Simulation summary

1. Ta2Co5Ir (space group P4/mmm): DFT (r2SCAN) net spin moment 0.46 μB/atom
2. Br1 I1 Se8 (space group P1, triclinic): r²SCAN+rVV10 net spin moment 0.00 μB/atom
3. Cu1 Ni1 O5 P1 (space group C2/m, monoclinic), compare: mixture: PBE against the same mixture formation energy from competing phases (GGA-PBE) 22 meV atom⁻¹
4. Cs1 Se2 Tl1 (space group I4/mcm, tetragonal): hybrid DFT (HSE06) calculated E_g (direct) 1.98 eV
5. Au1 Sn2 (space group Fm-3m, cubic): DFT (r2SCAN) ΔE_f -0.03 eV atom⁻¹ [lab value: Au1 Sn2 (Pbca): formation enthalpy = -10.14 kcal/mol (298.15 K)]
6. Lu4 O4 Se1 Te1 (space group P4/mmm, tetragonal): rev-vdW-DF2 volumetric mass density 9.29 g/cm^3
7. silver tetrabromoaluminate (space group P-42c, tetragonal): r²SCAN+rVV10 volume per atom 31.8 Å³ per atom
8. HgTiI3 (space group P-6c2): r²SCAN+rVV10 largest local moment 0.77 μB, saturation magnetic polarisation J_s 0.00 T
9. barium aluminum oxide (space group P6_322, hexagonal): hybrid DFT (HSE06) ΔE_f -3.17 eV atom⁻¹ [lab value: BaAl2O4 (P63): formation enthalpy = -2324 kJ/mol (298 K, Kubaschewski's thermochemical tables)]
10. Cu2 Ge1 S4 Sr1 (space group I-42m, tetragonal): DFT (r2SCAN) volumetric mass density 4.23 g/cm^3, energy relative to competing phases 47 meV atom⁻¹, cohesive energy per atom 4.06 eV atom⁻¹ [lab value: Cu2 Ge1 S4 Sr1 (trigonal): density = 4 g/cm³ (directly measured, not X-ray)]
11. Nb1 W9 (space group P4/mmm, tetragonal): DFT (r2SCAN) volume per atom 16.1 Å³ per atom
12. Br2 Cl4 Nb1 V1 (space group C2, monoclinic): r²SCAN+U+rVV10 largest local moment 2.39 μB, saturation magnetic polarisation J_s 0.00 T
13. Bi3 O7 Ta1 (space group P-1, triclinic): DFT (r2SCAN) calculated bandgap energy 3.01 eV
14. NaLiO (space group P4/nmm): DFT (r2SCAN) volumetric mass density 2.57 g/cm^3, energy relative to competing phases 8 meV atom⁻¹, cohesive energy per atom 3.49 eV atom⁻¹
15. GdTi2Ni3Sn3 (space group P3m1): DFT (r2SCAN) net spin moment 0.00 μB/atom
16. Sr2CoO4 (space group I4/mmm): DFT (r2SCAN) volumetric mass density 5.61 g/cm^3, cohesive energy per atom 5.10 eV atom⁻¹, electronic density of states at the Fermi level N(E_F) 0.36 per eV per atom
17. AlCrF6 (space group Fm-3m): r²SCAN+U+rVV10 largest local moment 2.40 μB, saturation magnetic polarisation J_s 0.00 T, FM stabilisation energy against the most favourable competing order -1 meV per magnetic atom
18. Fe1 Re3 Zr2 (space group R-3m, rhombohedral): DFT (r2SCAN) volume per atom 16.8 Å³ per atom
19. C15 PrOs2: DFT-PBE (remark: 4f moments left out) net spin moment 0.00 μB/atom [lab value: PrOs2 (P63/mmc): saturation moment per atom = 0.333 μB (0 K)]
20. NaCl-type thorium nitride: r²SCAN+rVV10 volumetric mass density 11.93 g/cm^3, cohesive energy per atom 7.37 eV atom⁻¹, electronic density of states at the Fermi level N(E_F) 0.503 per eV per atom [lab value: density = 11.9 g/cm³, cohesive energy = 1426 kJ/mol (heats of formation)]
21. bismuth tellurium iodide (space group P3m1, trigonal): hybrid DFT (HSE06) calculated E_g (direct) 1.73 eV [lab value: BiTeI (P-3m1): band gap = 0.38 eV]
22. Pb1 S2 Sn1 (space group Pmc2_1, orthorhombic): DFT (r2SCAN) net spin moment 0.00 μB/atom
23. F6 Fe1 Li1 Pd1 (space group R3, rhombohedral): r²SCAN+U largest local moment 4.03 μB, saturation magnetic polarisation J_s 0.31 T, FM stabilisation energy against the most favourable competing order 39 meV per magnetic atom
24. bismuth(III) oxychloride (space group P4/ncc, tetragonal): r²SCAN+rVV10 volumetric mass density 6.94 g/cm^3, energy relative to competing phases 36 meV atom⁻¹, cohesive energy per atom 3.70 eV atom⁻¹ [lab value: BiOCl (P4/nmm): density = 7.72 g/cm³ (288 K)]